crystal, space group, case, method, remark, result, observed
Al5Ni2IrRu2, P4mm, +3% [100] uniaxial strain, r2SCAN, -, lattice constant c 14.29 Å; density 8.341 g/cm³; mean distance to the nearest neighbour 2.533 Å; shortest distance from Al to its first shell of neighbours 2.494 Å; longest distance from Al to its first shell of neighbours 3.063 Å; mean transverse strain -0.888 %, -
Fe3SnGe2, P6/mmm, -1% [11-20] uniaxial strain, r2SCAN, -, lattice constant c 4.051 Å; density 7.631 g/cm³; mean distance to the nearest neighbour 2.525 Å; shortest distance from Fe to its first shell of neighbours 2.515 Å; longest distance from Fe to its first shell of neighbours 2.595 Å; mean transverse strain 0.206 %, -
Ga2NP, R3m, +1% uniaxial strain along [1-100], PBEsol, -, lattice constant c 17.46 Å; density 4.902 g/cm³; mean distance to the nearest neighbour 2.064 Å; shortest distance from P to its first shell of neighbours 2.254 Å; longest distance from P to its first shell of neighbours 2.345 Å; mean transverse strain -0.274 %, -
La2SeF2Cl2, R-3m, -2.4% [1-100] uniaxial strain, r²SCAN+D3(BJ), -, lattice constant c 31.38 Å; density 4.921 g/cm³; mean distance to the nearest neighbour 2.642 Å; shortest distance from La to its first shell of neighbours 2.375 Å; longest distance from La to its first shell of neighbours 2.421 Å; mean transverse strain 0.892 %, -
Ba3SrGa4Si4, P-6m2, -1.5% uniaxial strain along [0001], PBEsol, -, lattice constant c 4.872 Å; density 4.938 g/cm³; mean distance to the nearest neighbour 2.764 Å; mean transverse strain 0.262 %, -
Na2PbHgCl6, R3, -1.5% uniaxial strain along [1-100], r2SCAN, -, lattice constant c 19.03 Å; density 4.120 g/cm³; mean distance to the nearest neighbour 2.708 Å; shortest distance from Pb to its first shell of neighbours 2.820 Å; longest distance from Pb to its first shell of neighbours 2.973 Å; mean transverse strain 0.583 %, -
ZnLiCsF6, P312, -, r2SCAN, doubtful: two programs disagree under PBEsol, lattice constant c 6.389 Å, -
ZrKCsF6, P312, (10-10)-plane biaxial strain: -4.5%, r2SCAN, -, lattice constant c 5.527 Å; density 3.162 g/cm³; mean distance to the nearest neighbour 2.184 Å; shortest distance from F to its first shell of neighbours 2.014 Å; longest distance from F to its first shell of neighbours 2.020 Å; strain normal to the (10-10) plane 4.226 %, -
MgIr2Ga, P4/mmm, -0.75% biaxial strain in the (100) plane, r2SCAN, -, lattice constant c 3.036 Å; density 14.27 g/cm³; mean distance to the nearest neighbour 2.613 Å; shortest distance from Mg to its first shell of neighbours 2.613 Å; longest distance from Mg to its first shell of neighbours 2.636 Å; strain normal to the (100) plane 0.560 %, -
Ga2CdSiO6, P-3m1, -, r²SCAN+D3(BJ), doubtful, lattice constant c 14.42 Å, -
GaRuSr2, R3m, (0001)-plane biaxial strain: +1.5%, r2SCAN, doubtful, lattice constant c 24.82 Å, -
SO2, P1, -, HSE06+D3, -, lattice constant c 6.191 Å; density 1.796 g/cm³; mean distance to the nearest neighbour 1.422 Å; shortest distance from S to its first shell of neighbours 1.420 Å; longest distance from S to its first shell of neighbours 1.426 Å, SO2 (phase not stated): density = 1.928 g/cm³ (82 K)
BiInRb2I6, R-3, (11-20)-plane biaxial strain: -2.4%, PBEsol, -, lattice constant c 20.41 Å; density 4.605 g/cm³; mean distance to the nearest neighbour 3.191 Å; shortest distance from Rb to its first shell of neighbours 3.651 Å; longest distance from Rb to its first shell of neighbours 3.896 Å; strain normal to the (11-20) plane 2.528 %, -
Al7P4As2Sb, R3m, -, r2SCAN, doubtful: two programs disagree under PBEsol, lattice constant c 68.44 Å, -
PtN2O2, R-3m, -, HSE06+D3, doubtful: two programs disagree under rev-vdW-DF2, lattice constant c 24.50 Å, -
Cu2MgCa3, P4/mmm, (100)-plane biaxial strain: +0.5%, r2SCAN, -, lattice constant c 11.95 Å; density 2.980 g/cm³; mean distance to the nearest neighbour 3.134 Å; shortest distance from Ca to its first shell of neighbours 3.049 Å; longest distance from Ca to its first shell of neighbours 3.088 Å, -
BeCu2SnTe4, I-4, -2.4% uniaxial strain along [100], r2SCAN, -, lattice constant c 12.04 Å; density 5.911 g/cm³; mean distance to the nearest neighbour 2.532 Å; shortest distance from Sn to its first shell of neighbours 2.791 Å; longest distance from Sn to its first shell of neighbours 2.791 Å; mean transverse strain 0.865 %, -
tetragonal TiSrO3, I4/mcm, -1% [100] uniaxial strain, r2SCAN, -, lattice constant c 7.851 Å; density 5.141 g/cm³; mean distance to the nearest neighbour 2.092 Å; shortest distance from Sr to its first shell of neighbours 2.654 Å; longest distance from Sr to its first shell of neighbours 2.873 Å; mean transverse strain 0.234 %, "unstrained TiSrO3 (cubic, Pm-3m): density = 5.15 g/cm³; unstrained TiSrO3 (tetragonal, I4/mcm): a = 5.51, c = 7.798 Å (below 105 K)"
NH4At, Imm2, -, r2SCAN, doubtful: two programs disagree under PBEsol, lattice constant c 5.170 Å, -
Co3Si, P63/mmc, (10-10)-plane biaxial strain: +1%, r2SCAN, -, lattice constant c 3.948 Å; density 8.290 g/cm³; mean distance to the nearest neighbour 2.427 Å; shortest distance from Co to its first shell of neighbours 2.426 Å; longest distance from Co to its first shell of neighbours 2.472 Å; strain normal to the (10-10) plane -0.677 %, "unstrained Co3Si (P63/mmc): a = 4.98, c = 4.07 Å (powder)"
Al2SiS, I-42d, +2% [100] uniaxial strain, r2SCAN, -, lattice constant c 11.20 Å; density 2.182 g/cm³; mean distance to the nearest neighbour 2.409 Å; shortest distance from S to its first shell of neighbours 2.421 Å; longest distance from S to its first shell of neighbours 2.432 Å; mean transverse strain -0.680 %, -
Rh2BaSi, R-3m, -, r2SCAN, doubtful: two programs disagree under PBEsol, lattice constant c 17.43 Å, -
YCu2Al, R-3m, -, r2SCAN, doubtful: two programs disagree under PBEsol, lattice constant c 13.32 Å, -
HfTlRbF6, P312, -, r2SCAN, doubtful: two programs disagree under PBEsol, lattice constant c 5.167 Å, -
tetragonal BaO2, -, -, r2SCAN, doubtful: two programs disagree under PBEsol, lattice constant c 6.858 Å, c = 6.841 Å (CaC2 type)
ZnPb4Se2Te3, R3m, -, HSE06, doubtful: two programs disagree under PBEsol, lattice constant c 56.00 Å, -
CdSiP2 chalcopyrite, -, (100)-plane biaxial strain: +1%, r2SCAN, -, lattice constant c 10.59 Å; density 3.917 g/cm³; mean distance to the nearest neighbour 2.340 Å; shortest distance from Cd to its first shell of neighbours 2.572 Å; longest distance from Cd to its first shell of neighbours 2.575 Å; strain normal to the (100) plane -0.987 %, "unstrained CdSiP2 (chalcopyrite, I-42d): a = 5.678, c = 10.431 Å (298 K), density = 4 g/cm³"
PdKCsGe2, P-6m2, (10-10)-plane biaxial strain: +2%, HSE06, -, lattice constant c 7.073 Å; density 3.151 g/cm³; mean distance to the nearest neighbour 2.792 Å; shortest distance from Cs to its first shell of neighbours 3.461 Å; longest distance from Cs to its first shell of neighbours 3.500 Å; strain normal to the (10-10) plane -1.358 %, -
ZnMgTe2, P-4m2, (100)-plane biaxial strain: +1%, r2SCAN, -, lattice constant c 6.400 Å; density 4.545 g/cm³; mean distance to the nearest neighbour 2.706 Å; shortest distance from Te to its first shell of neighbours 2.674 Å; longest distance from Te to its first shell of neighbours 2.795 Å; strain normal to the (100) plane -0.712 %, -
ZnRb2GeSe4, I-42m, (100)-plane biaxial strain: -3%, r2SCAN, -, lattice constant c 6.424 Å; density 4.755 g/cm³; mean distance to the nearest neighbour 2.598 Å; shortest distance from Zn to its first shell of neighbours 2.487 Å; longest distance from Zn to its first shell of neighbours 2.487 Å; strain normal to the (100) plane 1.797 %, -
Au2CuSn, R3m, -0.5% biaxial strain in the (10-10) plane, r2SCAN, -, lattice constant c 14.04 Å; density 12.67 g/cm³; mean distance to the nearest neighbour 2.629 Å; shortest distance from Cu to its first shell of neighbours 2.610 Å; longest distance from Cu to its first shell of neighbours 2.677 Å; strain normal to the (10-10) plane 0.768 %, -
Zn3S2Se, I-4m2, -1.5% biaxial strain in the (100) plane, r2SCAN, -, lattice constant c 16.20 Å; density 4.649 g/cm³; mean distance to the nearest neighbour 2.342 Å; shortest distance from Se to its first shell of neighbours 2.413 Å; longest distance from Se to its first shell of neighbours 2.420 Å; strain normal to the (100) plane 1.178 %, -